DFT results

| Crystal | Space group | Case | Method | Result | experiment |
|---|---|---|---|---|---|
| Li2SiO3 | Cmc21 | - | r2SCAN+rVV10 | hydrostatic piezoelectric charge coefficient 2.1 pC/N; minimum principal converse piezoelectric coefficient d with the field along the polar axis -4.7 pC/N; highest piezoelectric charge constant in shear 12.1 pC/N; highest piezoelectric coupling k² for thickness-shear vibration 11.6 % | - |
| Nd2Ti2O7 | P21 | - | r²SCAN | static dielectric constant 37.0 | static permittivity = 36 (ceramic, microwave) |
| ilmenite FeTiO3 | - | - | r²SCAN | crystallographic density Dx 4.91 g/cm³; energy relative to the most stable decomposition products 28 meV atom⁻¹; crystal binding energy relative to isolated atoms 6.12 eV/atom | density = 4.72 g/cm³ (ilmenite, from specific gravity) |
| Ca6BiAsN2 | Fm-3m | - | r²SCAN | electronic contribution to the dielectric constant 8.65; lowest Γ-point optical vibrational wavenumber 26 cm-1; max. Gamma-point phonon frequency (incl. LO/TO splitting) 443 cm-1; mean infrared-active phonon frequency 104 cm-1 | - |
| CaHCl | P63/mmc | - | r2SCAN+rVV10 | E_form -1.73 eV/atom | CaHCl (P4/nmm): formation enthalpy = -504.2 kJ/mol (at 298 K) |
| Li2C3O6(OH)2 | C2/m | - | r2SCAN+D4 | cell volume per atom 11.8 Å³ per atom | - |
| Ca3B2N4 | R-3m | - | r²SCAN | static dielectric constant 15.3 | - |
| KNaTl2Se4 | I422 | - | r2SCAN+rVV10 | min. optical phonon freq. 34 cm-1; max. Gamma-point phonon frequency (incl. LO/TO splitting) 202 cm-1; Na vibrational wavenumber (in phase with its own images) 82 cm-1 | - |
| Ba3LuSb2O9 | Immm | gap: G0W0, wavelength: 297, thickness: 500 | G₀W₀@r2SCAN | calculated G0W0 band gap to which the spectrum is shifted 3.36 eV | - |
| CsRbAu2Cd | Imm2 | - | r²SCAN | crystallographic density Dx 7.39 g/cm³; energy relative to the most stable decomposition products 53 meV atom⁻¹; crystal binding energy relative to isolated atoms 2.12 eV/atom; density of states at the Fermi level 0.41 per eV per atom | - |
| Li2ZrBr6 | P-31m | - | rev-vdW-DF2 | cell volume per atom 26.6 Å³ per atom | - |
| Pd5InSb | P4/mmm | - | r²SCAN | cell volume per atom 17.3 Å³ per atom | - |
| ScInTe2 | R-3m | - | r²SCAN | E_form -1.00 eV/atom | - |
| BaAl2Ge2O8 | R-3 | - | r²SCAN | crystallographic density Dx 4.61 g/cm³; energy relative to the most stable decomposition products 17 meV atom⁻¹; crystal binding energy relative to isolated atoms 5.73 eV/atom | - |
| Ba2GaAs2I | P-4m2 | - | r²SCAN | cell volume per atom 34.0 Å³ per atom | - |
| RuIrInSn3 | R3m | - | r²SCAN | cell volume per atom 21.3 Å³ per atom | - |